First-principles data

Formula	Space group	Case	measured	Method	Remark	Result
SiI4	I-42m	-	-	PET-MAD-S 1.6+D3(BJ) (machine-learned potential)	without LO-TO splitting	highest optical phonon frequency at Γ 386 cm^-1
Ba1 Ge2 Ni2 O7	I4/mmm, No. 139	-	-	r2SCAN meta-GGA	not the ground state	net spin moment 0.3 μ_B/atom
MgZn2O3	P-3m1	-	-	PBEsol+U	-	V/N 10 Å³/atom
rhombohedral Sb	R-3m	-	highest zone-centre phonon = 149.2 cm⁻¹ (rhombohedral beta-phase (grey arsenic type), Raman spectroscopy)	HSE12s	without LO-TO splitting	highest optical phonon frequency at Γ 168 cm^-1
Nb2W2VC5	P3m1	-	-	HSE06 hybrid DFT	doubtful: it includes the strain energy of another functional's geometry	ΔHf -0.2 eV atom⁻¹
Cu1 Pd2 Pt1	Cmmm, No. 65	-	-	DFT-LDA	-	ΔHf -0.1 eV atom⁻¹
Pb3 Si5	Pmm2, No. 25	-	-	HSE06 hybrid DFT	-	computed band gap Eg 0.0 eV
Cd1 O6 S1 Ti1	P312, No. 149	-	-	DFT-LDA	-	V/N 10 Å³/atom
Lu1 N3 W1	P21/m, No. 11	-	-	r2SCAN meta-GGA	-	min. optical phonon freq. at Γ (imag. as negative) 79.20 cm^-1; mean electronic dielectric constant ε∞ 7.145; mean long-wavelength refractive index 2.673
Pt1 Rh1 Ta1	P63/mmc, No. 194	-	-	HSE06 hybrid DFT	-	ΔHf -0.8 eV atom⁻¹
CaSnSeTe	Pmm2	on the lattice of SrSnSeTe	-	HSE06 hybrid DFT	-	computed lowest direct band-gap energy E_dir 0.987 eV
Cu1 Sn2	Fm-3m, No. 225	-	-	PET-OMAD-S (machine-learned potential)	-	G_VRH 16.26 GPa; VRH Young's modulus 45.37 GPa; C11 113.2 GPa; C12 51.72 GPa; C44 10.30 GPa; Hill-averaged Poisson ratio 0.395
ordered In0.5Ga0.5Te	P3m1, No. 156	+1.2% (0001) biaxial strain	-	PET-OMat-S+D3(BJ) (machine-learned potential)	-	min. optical phonon freq. at Γ (imag. as negative) 19.97 cm^-1
Al1 Ga1 Rh4 Si4	C2/m, No. 12	-	-	HSE06 hybrid DFT	-	V/N 14 Å³/atom
ordered Sn0.125Ge0.75Si0.125	I-4, No. 82	+1% (001) biaxial strain	-	DFT (PBEsol)	without LO-TO splitting	highest optical phonon frequency at Γ 356 cm^-1
Cs3Au2Br	Immm	-	-	MACE-MPA-0+D3(BJ) (machine-learned potential)	without LO-TO splitting	highest optical phonon frequency at Γ 90 cm^-1
As1 Be2 P1 Sr1	I4mm, No. 107	-	-	r2SCAN meta-GGA	-	me* 0.57 m₀
MgCdS2	R3m	at 3 GPa	-	r2SCAN meta-GGA	without LO-TO splitting	highest optical phonon frequency at Γ 367 cm^-1
In3 Pd1 Sr2	Cm, No. 8	-	-	r2SCAN meta-GGA	-	near-Fermi-level density of states (DOS, window half-width ≈ 0.2 eV) 0.335 states/eV per atom; directionally averaged bare plasma frequency 3.236 eV; directionally averaged resistivity–mean free path product 31.13 10⁻¹⁶ Ω m²
Sr2CoZnO2Se2	P3m1	-1% uniaxial strain along [11-20]	-	r2SCAN meta-GGA	not the ground state	min. optical phonon freq. at Γ (imag. as negative) 57.43 cm^-1
Ga2 Ge2 Y1	I4/mmm, No. 139	-	-	HSE06 hybrid DFT	-	near-Fermi-level density of states (DOS, window half-width ≈ 0.2 eV) 0.289 states/eV per atom
As2 Ca1 La1 Pd2	P-3m1, No. 164	+2.4% uniaxial strain parallel to [11-20]	-	r²SCAN+D3(BJ)	doubtful	strain energy 3.611 meV per atom
Hf1 O6 Sn2	P-31m, No. 162	-1.2% uniaxial strain parallel to [0001]	-	LC-ωPBE	without LO-TO splitting	highest optical phonon frequency at Γ 763 cm^-1
Al2 As3 In2 P1	C2/m, No. 12	+2.4% (001) biaxial strain	-	DFT (PBEsol)	-	min. optical phonon freq. at Γ (imag. as negative) 52.97 cm^-1
As2 Sc3 Zr1	P-4m2, No. 115	-	-	DFT (PBEsol)	-	C33 217.7 GPa; C44 58.24 GPa; directionally averaged bare plasma frequency 3.036 eV; basal-plane Drude plasma energy ħω_p 3.458 eV; Drude plasma frequency for light polarized along c 1.931 eV; directionally averaged resistivity–mean free path product 16.62 10⁻¹⁶ Ω m²
SnHg2Se2Te	Imm2	-	-	DFT (PBEsol)	-	min. optical phonon freq. at Γ (imag. as negative) 26.34 cm^-1
Br6 K2 S1	Fm-3m, No. 225	-	-	PET-MAD-S 1.6 (machine-learned potential)	-	K0 15 GPa
MoW3	Immm	-	-	rev-vdW-DF2	-	near-Fermi-level density of states (DOS, window half-width ≈ 0.2 eV) 0.490 states/eV per atom; average electron speed at the Fermi level 7.251 10⁵ m/s
SrPdF6	Fm-3m	-	-	r2SCAN meta-GGA	-	V/N 20 Å³/atom
Hf1 O12 Sn3 Zn4	P-1, No. 2	-	-	r²SCAN+D3(BJ)	doubtful	orientationally averaged effective hole mass (harmonic average) 2.291 m₀
Cu2 Sb2 Th1	P-3m1, No. 164	-	-	HSE06 hybrid DFT	-	ΔHf -0.5 eV atom⁻¹
Ba2Bi2O2Te3	C2/m	-	-	r²SCAN+D3(BJ)	-	orientationally averaged effective hole mass (harmonic average) 0.339 m₀